DFT results

When rhombohedral W₆Ni₇ [R3̄m, #166] ((0001) in-plane biaxial strain of +1%) is calculated with GGA-PBEsol, the density of states within about 0.4 eV of the Fermi energy is 1.092 states/eV per atom, the strain energy is 4.414 meV per atom and the mean biaxial stress (tension positive) is 5.529 GPa.

We ran r²SCAN on Cr4CoNiB4 [Pmmm] (+2% biaxial strain in the (100) plane) and found that its density of states within about 0.2 eV of the Fermi energy is 0.662 states/eV per atom, its strain energy is 9.878 meV per atom and its mean biaxial stress (tension positive) is 8.893 GPa.

We ran DFT-LDA on rhombohedral Cs₆BiSbS₆ [R3m, #160] (remark: doubtful) and found that its hole eff. mass (directional harmonic avg.) is 1.902 m_e.

When wurtz-stannite Cu₂CdSiS₄ ((010) in-plane biaxial strain of -0.75%) is calculated with r²SCAN, the volume is 19.0 Å³ per atom. In the lab, unstrained Cu2CdSiS4 (Pmn21) shows a volume of 19.24 Å³/atom (diffraction).